Formula; Space group; System; Method; Remark; Result; experiment
HfPtSe4; P2/m, no. 10; -; r²SCAN+D3(BJ); -; formation energy -0.9 eV/atom; -
GeSi2N4; Cc, no. 9; biaxial ε_∥ = -2%, (001) plane; HSE06@PBE; -; theoretical smallest direct gap 5.084 eV; -
HgZn3S3Se; P3m1, no. 156; -; DFT (PBE); -; "elastic constant C44 20.64 GPa; Poisson's ratio (Hill average) 0.317; longitudinal speed of sound in a polycrystal 4.195 km/s; transverse speed of sound in a polycrystal 2.171 km/s; elastic Debye temperature 256.2 K"; -
In2Ge2O7; Fd-3m; -1% biaxial strain in the (001) plane; DFT (r2SCAN); -; volume 10 Å³/atom; unstrained In2Ge2O7 (C2/m): volume 12.54 Å³/atom (diffraction)
ScRuNi2O6; R3; -; PET-OMat-S (machine-learned potential); not the ground state; bulk modulus 171 GPa; -
BaPd2PAs; P4/mmm, no. 123; biaxial ε_∥ = +2%, (001) plane; DFT (LDA); -; theoretical band gap 0.0 eV; -
Ba4Zn2AsPBi2; Cm; -; PBE+D3(BJ); -; mean electron effective mass 0.47 m_e; -
HfCoSi2; Immm, no. 71; -; DFT (PBE); -; volume 14 Å³/atom; -
SrGa2Se4; Cccm, no. 66; -; HSE06@PBE; -; theoretical band gap 2.7 eV; -
CaPbZr2O6; P4mm, no. 99; -; DFT (PBEsol); -; mean electron effective mass 0.49 m_e; -
W3MoGeSi7; Pmm2, no. 25; -; PET-MAD-S 1.6 (machine-learned potential); -; lowest optical phonon at the zone centre (negative if imaginary) 128.6 cm⁻¹; -
NiPt; R-3m, no. 166; -; WC; -; net magnetic moment 0.5 μB/atom; NiPt (disordered, Fm-3m): saturation moment per atom 0.25 μB (disordered, vibrating sample magnetometer)